{"formula": "Be2Cu7Y4Si7", "sg": "P4mm, tetragonal", "xc": "DFT-PBE", "K0 [GPa]": 112}
{"formula": "AlNiSc", "sg": "Imma, orthorhombic", "xc": "DFT-r2SCAN", "K0 [GPa]": 122}
{"formula": "Cr3BC", "sg": "Cmcm, orthorhombic", "xc": "DFT-PBE", "K0 [GPa]": 292}
{"formula": "Rb2GaTa3O10", "sg": "Cm", "xc": "DFT-r2SCAN", "K0 [GPa]": 78}
{"formula": "NaFeP", "sg": "P4/nmm", "xc": "DFT-r2SCAN", "K0 [GPa]": 52}
{"formula": "Re2P", "sg": "Pnma, orthorhombic", "case": "treated as non-magnetic", "xc": "DFT-r2SCAN", "K0 [GPa]": 316, "observed": "Re2P (Pnma): bulk modulus 304 GPa (powder)"}
{"formula": "CrCo4Ga2Si", "sg": "P4/mmm", "xc": "DFT-r2SCAN", "K0 [GPa]": 212}
{"formula": "sodium fluoborate", "sg": "Pmn21, orthorhombic", "xc": "DFT-r2SCAN", "K0 [GPa]": 24}
{"formula": "dilithium oxalate", "sg": "P21/c, monoclinic", "xc": "DFT-r2SCAN", "K0 [GPa]": 52}
{"formula": "CoTaP", "sg": "Pnma, orthorhombic", "xc": "DFT-r2SCAN", "K0 [GPa]": 265}
{"formula": "InAuO2", "sg": "P63/mmc, hexagonal", "xc": "r2SCAN+rVV10", "K0 [GPa]": 146}
{"formula": "NaLuS2", "sg": "R-3m", "xc": "DFT-r2SCAN", "K0 [GPa]": 52}
{"formula": "BeCo", "sg": "Pm-3m, cubic", "case": "treated as non-magnetic", "xc": "DFT-r2SCAN", "K0 [GPa]": 216}
{"formula": "Ir10B", "sg": "P3m1, trigonal", "xc": "DFT-r2SCAN", "K0 [GPa]": 367}
{"formula": "NaSi2B12O5", "sg": "C2/m, monoclinic", "xc": "r2SCAN+rVV10", "K0 [GPa]": 137}
{"formula": "Ni5Mn3As4", "sg": "Pm, monoclinic", "xc": "DFT-r2SCAN", "K0 [GPa]": 126}
{"formula": "Cu2MnAl Heusler alloy", "sg": "Fm-3m", "xc": "DFT-r2SCAN", "K0 [GPa]": 131, "observed": "bulk modulus 109.9 GPa (300 K, from the elastic constants measured by Michelutti et al.)"}
{"formula": "Pb2KRbS3", "sg": "P-1, triclinic", "xc": "r2SCAN+rVV10", "K0 [GPa]": 20}
{"formula": "Mg8Pd", "sg": "I4/mmm", "xc": "DFT-PBE", "K0 [GPa]": 43}
{"formula": "half-Heusler SnAuMg", "xc": "DFT-PBE", "K0 [GPa]": 67}
{"formula": "MnBa3O4", "sg": "R-3c, rhombohedral", "xc": "r2SCAN+rVV10", "K0 [GPa]": 80}
{"formula": "CdNa2Te", "sg": "Fm-3m, cubic", "xc": "r2SCAN+rVV10", "K0 [GPa]": 23}
{"formula": "Al3Ni5", "sg": "R-3m, rhombohedral", "xc": "DFT-r2SCAN", "K0 [GPa]": 188}
{"formula": "PdCaBN", "sg": "P4/nmm, tetragonal", "xc": "DFT-r2SCAN", "K0 [GPa]": 128}